Calculated properties

[DFT (PBEsol)] tetragonal Mg2Pd5P2 (No. 123): volume = 15 Å³ per atom
[hybrid DFT (HSE06)] rhombohedral RuInF6 (No. 166) (remark: not the ground state): hole mass (harmonic mean over directions) = 0.409 m_e, largest spin moment on one atom = 1.871 μB
[DFT (PBEsol)] rhombohedral MgCd3S2Se2 (No. 160), +1% biaxial strain in the (0001) plane (remark: doubtful: the gap is so narrow that the bands may be crossed or inverted): computed band gap = 0.1 eV
[DFT (PBEsol)] monoclinic Hf3Ta2Co2 (No. 12): mean distance from the Ta site to its 2 nearest neighbours = 2.560 Å
[DFT (PBEsol)] orthorhombic PdGeS (No. 29) (remark: doubtful): static permittivity = 32
[DFT (r2SCAN)] tetragonal ScNi2Si3 (No. 139): volume = 14 Å³ per atom
[SevenNet-0+D3(BJ) (machine-learned potential)] monoclinic Ca5N2SeS (No. 8): bulk modulus = 60 GPa
[PET-OMat-S (machine-learned potential)] tetragonal La2FeIr4Sn3 (No. 115): shear modulus (Hill average) = 29.20 GPa, Young's modulus (Hill average) = 81.22 GPa, elastic constant C11 = 151.9 GPa, elastic constant C12 = 99.71 GPa, elastic constant C13 = 111.7 GPa, elastic constant C33 = 176.1 GPa
[PBEsol+SOC] monoclinic TaMo2S4 (No. 12): density of states within about 0.2 eV of the Fermi level = 0.375 states/eV per atom
[PET-OMat-S (machine-learned potential)] trigonal Ag7Ga2 (No. 164): energy of formation = 0.0 eV per atom
[PET-OMat-S (machine-learned potential)] tetragonal Co2WSi3 (No. 115), +1.6% biaxial strain in the (001) plane: volume = 14 Å³ per atom
[SevenNet-l3i5+D3(BJ) (machine-learned potential)] trigonal Bi4As2Te3 (No. 164): lowest optical phonon at the zone centre (negative if imaginary) = 17.42 cm⁻¹
[DFT (PBEsol)] cubic La6In2N (No. 225): bulk modulus = 43 GPa
[r²SCAN+D3(BJ)] hexagonal Ne (No. 194): mean electron mass = 0.76 electron masses [lab value: Ne (solid, Fm-3m): electron mass = 0.5 m_e (from Wannier series of CH3I impurity, impurity exciton spectra)]
[AK13] orthorhombic Cd6MgZnS6Se2 (No. 42): hole mass (harmonic mean over directions) = 0.638 m_e
[rVV10] trigonal W2ZrS5Te (No. 156): energy of formation = -0.9 eV per atom
[DFT (r2SCAN)] rhombohedral K2CdSnI6 (No. 146), +1% biaxial strain in the (0001) plane: mean electron mass = 0.37 electron masses
[rev-vdW-DF2] rhombohedral Ba2LaTaO6 (No. 148), at 6 GPa: mean electron mass = 0.85 electron masses
[hybrid DFT (HSE06)] cubic Na3TeF (No. 221), +1% biaxial strain in the (001) plane: computed smallest direct gap = 3.265 eV, hole mass (harmonic mean over directions) = 0.760 m_e, energy relative to the unstrained cell = 0.809 meV/atom, mean in-plane stress, positive in tension = 0.648 GPa
[HSE12s] YAgAl (P-62m): computed band gap = 0.0 eV
[DFT (r2SCAN)] trigonal BaTaRhO6 (No. 149) (remark: without LO-TO splitting): top optical phonon = 727 cm⁻¹
[hybrid DFT (HSE06)] orthorhombic SnPtS2Te2 (No. 44), -2% uniaxial strain along [010] (remark: doubtful): computed smallest direct gap = 0.296 eV
[DFT (r2SCAN)] tetragonal GaAl4P2As3 (No. 119) (remark: doubtful): mean electron mass = 0.33 electron masses
[optB88-vdW] triclinic Pd2Cu13 (No. 2): density of states within about 0.4 eV of the Fermi level = 0.311 states/eV per atom
[r²SCAN+D3(BJ)] rhombohedral ScInSe3 (No. 160): density = 4.982 g/cm³, mean distance to the nearest neighbour = 2.594 Å, lattice constant a = 3.992 Å, lattice constant c = 28.74 Å, mean distance from the Sc site to its 6 nearest neighbours = 2.720 Å
[HSE06+BSE] scheelite-type YVO4, at 6 GPa: binding energy of the lowest direct exciton = 0.981 eV, energy of the lowest bright exciton = 3.864 eV, refractive index at 589 nm with excitons = 2.273 [lab value: YVO4 (tetragonal, I41/amd) at ambient pressure: refractive index = 2.1 (single crystal, average index)]
[r²SCAN+SOC] orthorhombic CaInSn4 (No. 71): density of states within about 0.2 eV of the Fermi level = 0.435 states/eV per atom
[rigid-ion Morse (force field)] rhombohedral Sc2MnZrO6 (No. 146): lowest optical phonon at the zone centre (negative if imaginary) = 165.1 cm⁻¹
[DFT (r2SCAN)] Nb11Ru (Immm), -3% uniaxial strain along [010]: density of states within about 0.4 eV of the Fermi level = 1.062 states/eV per atom, energy relative to the unstrained cell = 10.13 meV/atom, uniaxial stress, positive in tension = -5.594 GPa
[r²SCAN+SOC] La2Zr2O7 (Fd-3m), +1.2% biaxial strain in the (111) plane: volume = 15 Å³ per atom [lab value: unstrained La2Zr2O7 (Fd-3m): volume = 14.35 Å³/atom (diffraction)]
[DFT (PBEsol)] tetragonal CaLiSeF (No. 129), on the lattice of SrLiSeF: shear modulus (Hill average) = 18.86 GPa, Young's modulus (Hill average) = 47.64 GPa, elastic constant C11 = 79.59 GPa, elastic constant C12 = 6.04 GPa, elastic constant C13 = 17.28 GPa
[DFT (PBEsol)] tetragonal BaCaO2 (No. 123): shear modulus (Hill average) = 48.68 GPa, Young's modulus (Hill average) = 123.6 GPa, elastic constant C11 = 150.8 GPa, elastic constant C12 = 63.05 GPa, elastic constant C13 = 53.11 GPa